Calculated properties

| compound | symmetry | system | theory | computed bandgap [eV] | measured |
|---|---|---|---|---|---|
| MgHg₂ZnTe₄ | P3m1 | applied [112̄0]–[0001] shear of +2.25% | optB88-vdW | 0.19 | - |
| MgZn₃Te₄ | P4̄3m | (110)-plane biaxial strain: +3% | hybrid DFT (HSE06) | 1.93 | unstrained MgZn3Te4 (alloy, F-43m): band gap = 2.4 eV (UV-vis-NIR transmittance) |
| Ti2RuMoC4 | P2/m | - | LAK | 0.00 | - |
| Mg2CuGa3 | Pmm2 | - | HSE12+SOC | 0.00 | - |
| YGa₄AlP₆ | P3m1 | - | hybrid DFT (HSE06) | 1.77 | - |
| V₂RhSi₂ | P4/mbm | - | hybrid DFT (HSE06) | 0.00 | - |
| Li₂In₂S₃Se | C2 | - | MS0 | 2.66 | - |
| CsRbTe2 | Pmc21 | - | DD-r2SCANH | 2.35 | - |
| Ca5AsP7 | Cm | - | hybrid DFT (HSE06) | 1.83 | - |
| Y₂GaSi₂ | C2/m | - | AM05 | 0.00 | - |
| Ba2Zn2O2SeTe | P3m1 | - | HISS | 2.28 | - |
| AgNi₂Au₂Sn | Imm2 | - | hybrid DFT (HSE06) | 0.00 | - |
| LiAgZnSiSe3Te | P1 | - | optB88-vdW | 0.62 | - |
| TaNbMn₂ | P4/mmm | with the lattice vectors of HfNbMn₂ | PBEsol+DMFT | 0.00 | - |
| MnFe₂Ga | Fm3̄m | with the lattice vectors of MnFe₂Si | hybrid DFT (HSE06) | 0.00 | - |
| W2Mo4RuIr | Pmmm | - | DFT (r2SCAN) | 0.00 | - |